compound	symmetry	system	method	remark	result	lab value
dicopper tin trisulfide (Cu₂SnS₃)	Cc	at 9 gigapascals	DFT (LDA)	-	cell volume per atom 18 Å3/atom	Cu2SnS3 (Cc) at ambient pressure: volume = 20.06 Å³/atom (293 K, diffraction)
Ti₂Ag	I4/mmm	ε_[001] = -1%, uniaxial	DFT-r2SCAN	-	unit-cell parameter a 2.955 Å; cell parameter along the c axis 11.72 Å; density ρ 6.607 g/cm^3; ⟨d_NN⟩ 2.825 Å; min. Ti–1NN distance 2.789 Å; maximum distance from Ti to its first-shell neighbors 2.955 Å	unstrained Ti2Ag (MoSi2 type (C11b), I4/mmm): a = 2.95 Å
Mg5HgO6	C2/m	-	SevenNet-l3i5 (machine-learned potential)	without LO-TO splitting	highest phonon wavenumber at q = 0 (without LO–TO splitting) 564 1/cm	-
ZrRuAl2	Cmcm	-	PET-OMat-S (machine-learned potential)	-	lowest optical phonon frequency at Γ (imaginary shown as negative) 85.58 1/cm	-
Mo₃Au₂	I4/mmm	-	SevenNet-l3i5 (machine-learned potential)	-	formation enthalpy 0.2 eV/atom	-
orthorhombic tantalum(V) nitride	-	-	DFT-HSE06	-	cell volume per atom 13 Å3/atom	volume = 12.73 Å³/atom (diffraction)
L12 Mn3Pt	Pm-3m	-	DFT-r2SCAN	-	lowest optical phonon frequency at Γ (imaginary shown as negative) 135.8 1/cm	-
Mg5S2Te3	I-4m2	-	DFT-HSE06	-	computed minimum direct band gap 3.125 eV	-
NiP2	Pnnm	-	DFT-PBEsol	without LO-TO splitting	highest phonon wavenumber at q = 0 (without LO–TO splitting) 455 1/cm	-
LiZn2GaO4	I-42m	-	PET-MAD-S 1.6 (machine-learned potential)	-	Hill shear modulus 43.18 GPa; Young's modulus (Voigt–Reuss–Hill average) 115.5 GPa; single-crystal elastic constant C11 143.0 GPa; single-crystal elastic constant C12 98.31 GPa; single-crystal elastic constant C13 107.8 GPa; single-crystal elastic constant C33 151.6 GPa	-
ScIn₂N₃	Cmc2₁	-	AK13	-	average electron effective mass 0.31 m_e	-
solid hydrogen peroxide (HO)	-	-	GLLB-SC	-	computed band gap 8.1 eV	-
Ba₂GaTaO₆	Fm-3m	-	TASK	-	computed band gap 5.0 eV	-
Y₆ZnAg	I4/mmm	-	DFT (LDA)	-	cell volume per atom 26 Å3/atom	-
Cd₂Be₄S₃Se₃	P3m1	-	DFT-HSE06	-	cell volume per atom 19 Å3/atom	-
In₂Si	C2/m	-	DFT-PBEsol	-	average DOS within approximately ±0.2 eV of the Fermi level 0.382 states/eV per atom	-
HfSeH₂	Pmn2₁	-	DFT-PBEsol	-	cell volume per atom 12 Å3/atom	-
ordered In₀.₅Ga₀.₅Se	P3m1	sheared by +1.5% between the [11-20] and [0001] axes	vdW-DF	-	strain energy 0.126 meV/atom; tangential stress 0.074 GPa	-
Mg₃Zr₂TiPd₆	Immm	-	BEEF-vdW	-	computed band gap 0.0 eV	-
InGa₅AlSb₇	R3m	-	r2SCAN0+SOC	-	cell volume per atom 29 Å3/atom	-
MgZn₂In₂Se₆	P1	-	DFT-r2SCAN	-	formation enthalpy -0.9 eV/atom	-
Pb2Ge7Si3	P3m1	-	DFT-r2SCAN	-	average DOS within approximately ±0.4 eV of the Fermi level 0.142 states/eV per atom	-
In2GaAsP2	Cm	-	DFT-PBEsol	without LO-TO splitting	highest phonon wavenumber at q = 0 (without LO–TO splitting) 336 1/cm	-
SnMoTe₄	Cm	-	r2SCAN+rVV10	without LO-TO splitting	highest phonon wavenumber at q = 0 (without LO–TO splitting) 222 1/cm	-
Mg₃TaIr₄	P4/mmm	-	SevenNet-0 (machine-learned potential)	-	formation enthalpy -0.6 eV/atom	-
ytterbium oxyselenide (Yb₂O₂Se)	P-3m1	-	DFT-r2SCAN	without LO-TO splitting	highest phonon wavenumber at q = 0 (without LO–TO splitting) 444 1/cm	-
CaIn₂As₂	R-3m	-	DFT-r2SCAN	-	Hill shear modulus 33.44 GPa; Young's modulus (Voigt–Reuss–Hill average) 82.85 GPa; single-crystal elastic constant C11 104.5 GPa; single-crystal elastic constant C12 25.28 GPa; single-crystal elastic constant C13 29.68 GPa	-
CsVTe₃	C222₁	-	DFT-PBEsol	-	computed band gap 0.0 eV	-
Mo₂RhPt	Pmmm	-	DFT (LDA)	-	average DOS within approximately ±0.2 eV of the Fermi level 0.716 states/eV per atom; mean carrier speed at the Fermi energy 4.411 10⁵ m/s	-
Ga₄Al₂BAs₇	R3m	-	DFT-r2SCAN	-	lowest optical phonon frequency at Γ (imaginary shown as negative) 38.99 1/cm; lattice thermal conductivity (κ_xx + κ_yy + κ_zz)/3 at 300 K 17.47 W/m-K; κ_L perpendicular to c at 300 K 18.67 W/m-K; average lattice thermal conductivity of the isotopically pure crystal at 300 K 17.69 W/m-K	-
WC-type ruthenium monoboride	-	(10-10) in-plane biaxial strain of -1%	SG4	-	cell volume per atom 10 Å3/atom	-
Ba2Ca2BiTe2Br	I4/mmm	-	DFT-HSE06	-	highest phonon frequency at q = 0 for the cell used in the calculation 146.1 1/cm	-